Formula; Space group; Case; Method; Remark; Volume [Å³/atom]; lab value
Se₂S; C2; (010)-plane biaxial strain: +0.5%; rVV10; doubtful: it relaxed to a cell whose proportions differ from the given one's by over 8%; 25.8; -
Au2Ag2SnSb; I4mm; -; r²SCAN; -; 20.5; -
NbW; Amm2; -; r²SCAN; -; 16.8; -
BeO; P42/mnm; -1% uniaxial strain along [110]; r²SCAN; -; 7.1; unstrained BeO (P42/mnm): volume 6.97 Å³/atom (diffraction)
PbZn₃Se₂Te₂; Cm; -; HISS; -; 28.3; -
Pb4SeTe3; Cmmm; -; r²SCAN; -; 33.5; -
Cu₆SnWSe₄S₄; Imm2; (010)-plane biaxial strain: +0.8%; HSE; -; 21.8; -
AlB₃N₄; P4̄3m; under 16 GPa; TM; -; 6.7; -
PdSnSb2; Cmmm; -; optB88-vdW; -; 25.5; -
ReNCl₄; I4; -; rVV10; -; 22.6; -
Ti₂Mo; I4/mmm; -; r²SCAN+rVV10; -; 16.3; -
Y3ScS4; Pm-3m; -; GGA-PBEsol; -; 19.6; -
La₄Y₂O₉; P3m1; -; GGA-PBEsol; -; 15.1; -
V₂In; I4/mmm; -; r²SCAN+D3(BJ); -; 15.6; -
LaBiIn₂O₆; Imm2; -; GGA-PBEsol; -; 13.9; -
NaAlSe₂; R3̄m; -; r²SCAN; -; 20.9; NaAlSe2 (C2/c): volume 24.88 Å³/atom (diffraction)